| formula | space group | case | measured | method | remark | result |
|---|---|---|---|---|---|---|
| BaAs₃ | No. 12 | (001)-plane biaxial strain: +1.6% | - | HSE06 hybrid DFT | doubtful | calculated minimum direct band gap 0.288 eV |
| Ga3BP4 | P-4m2 | - | - | MS0 | - | calculated minimum direct band gap 1.327 eV |
| 3R β-CuCNS | - | - | CuCNS (rhombohedral beta-CuCNS, R3m): smallest direct gap = 3.84 eV (film, UV-vis absorption) | HSE06 hybrid DFT | - | calculated minimum direct band gap 3.787 eV |
| MgHg₃ZnS₅ | No. 160 | - | - | HSE06 hybrid DFT | - | calculated minimum direct band gap 1.075 eV; hole effective mass (harmonic mean over directions) 0.325 m₀ |
| MgZn₅Te₆ | No. 156 | (101̄0)-plane biaxial strain: +0.8% | - | HSE06 hybrid DFT | - | calculated minimum direct band gap 2.169 eV |
| rhombohedral Al₄C₃ | No. 166 | - | - | HSE06 hybrid DFT | - | calculated minimum direct band gap 2.900 eV |
| Hg4ZnS2Se3 | Imm2 | - | - | HSE06 hybrid DFT | - | calculated minimum direct band gap 0.382 eV |
| BiSc₃In₂N₆ | No. 156 | - | - | HSE06 hybrid DFT | - | calculated minimum direct band gap 2.292 eV; hole effective mass (harmonic mean over directions) 0.752 m₀ |
| rock-salt PbTe | - | uniaxially strained by +2.25% along [110] | unstrained PbTe (rocksalt, Fm-3m): smallest direct gap = 0.32 eV (300 K, direct) | DSH | - | calculated minimum direct band gap 0.977 eV |
| Pb4Cd2S3Se3 | C2/m | +2.25% uniaxial strain along [010], other dimensions held | - | r2SCAN meta-GGA | - | calculated minimum direct band gap 0.855 eV |
| CsCdTlCl₆ | No. 149 | - | - | evGW@r2SCAN | - | calculated minimum direct band gap 5.825 eV |
| Sn2Ge3SiN8 | R3m | +1.5% uniaxial strain along [0001] | - | optB88-vdW | - | calculated minimum direct band gap 1.348 eV |